[r²SCAN+U] Y2BiFeO7 in Imma (remark: has imaginary modes; without LO-TO splitting): highest-frequency Γ mode without LO–TO splitting = 683 1/cm
[r2SCAN] Y3SbO3 in No. 12 (remark: without LO-TO splitting): highest-frequency Γ mode without LO–TO splitting = 540 1/cm
[r²SCAN+rVV10] MnMg2Te3 in No. 9 (remark: without LO-TO splitting): highest-frequency Γ mode without LO–TO splitting = 266 1/cm
[r2SCAN] PdLaAs in No. 194 (remark: without LO-TO splitting): highest-frequency Γ mode without LO–TO splitting = 200 1/cm
[r²SCAN+U+rVV10] CrH2P3O10·2H2O in P2/c (remark: without LO-TO splitting): highest-frequency Γ mode without LO–TO splitting = 3735 1/cm
[r2SCAN] FeAsO in No. 14 (remark: has imaginary modes; without LO-TO splitting): highest-frequency Γ mode without LO–TO splitting = 464 1/cm
[r2SCAN] AgCsF3 in No. 140 (remark: without LO-TO splitting): highest-frequency Γ mode without LO–TO splitting = 435 1/cm [experiment: highest zone-centre phonon 477 cm⁻¹ (tetragonal distorted perovskite, powder, 300 K, Raman)]
[r²SCAN+rVV10] ordered Sr0.75Ca0.25Se in No. 123 (remark: without LO-TO splitting): highest-frequency Γ mode without LO–TO splitting = 200 1/cm
[r²SCAN+rVV10] α-Mg3Bi2 in P-3m1 (remark: without LO-TO splitting): highest-frequency Γ mode without LO–TO splitting = 242 1/cm
[r²SCAN+rVV10] Cd4ZnTe5 in R3m (remark: without LO-TO splitting): highest-frequency Γ mode without LO–TO splitting = 185 1/cm
[r2SCAN] Cr4InAuS8 in No. 216 (remark: without LO-TO splitting): highest-frequency Γ mode without LO–TO splitting = 390 1/cm
[r²SCAN+rVV10] BaAs2 in No. 7 (remark: without LO-TO splitting): highest-frequency Γ mode without LO–TO splitting = 246 1/cm
[r²SCAN+U] PbFeO4B in No. 62 (remark: without LO-TO splitting): highest-frequency Γ mode without LO–TO splitting = 1297 1/cm
[r²SCAN+rVV10] BiAg4F7 in No. 12 (remark: has imaginary modes; without LO-TO splitting): highest-frequency Γ mode without LO–TO splitting = 440 1/cm
[r²SCAN+rVV10] N2H8SnF6 in No. 164 (remark: has imaginary modes; without LO-TO splitting): highest-frequency Γ mode without LO–TO splitting = 3463 1/cm
[r2SCAN] Al3Na4Ge3O12I sodalite (remark: without LO-TO splitting): highest-frequency Γ mode without LO–TO splitting = 965 1/cm
[r2SCAN] GaAgGeO4 in No. 82 (remark: without LO-TO splitting): highest-frequency Γ mode without LO–TO splitting = 847 1/cm
[r2SCAN] K2Ti2O5 in C2/m (remark: has imaginary modes; without LO-TO splitting): highest-frequency Γ mode without LO–TO splitting = 907 1/cm
[r2SCAN] ZrGeF6 in Fm-3m (remark: has imaginary modes; without LO-TO splitting): highest-frequency Γ mode without LO–TO splitting = 614 1/cm
[r²SCAN+U] melilite-type MnBa2Si2O7 (remark: without LO-TO splitting): highest-frequency Γ mode without LO–TO splitting = 989 1/cm
[r2SCAN] Er(OH)3 (erbium(III) hydroxide) in No. 176 (remark: without LO-TO splitting): highest-frequency Γ mode without LO–TO splitting = 3799 1/cm
[r²SCAN+rVV10] InScTe3 in No. 36 (remark: without LO-TO splitting): highest-frequency Γ mode without LO–TO splitting = 234 1/cm
[r²SCAN+U] VK3F6 in No. 12 (remark: has imaginary modes; without LO-TO splitting): highest-frequency Γ mode without LO–TO splitting = 526 1/cm
[r²SCAN+U+rVV10] TiSbS3 in Pnma (remark: without LO-TO splitting): highest-frequency Γ mode without LO–TO splitting = 383 1/cm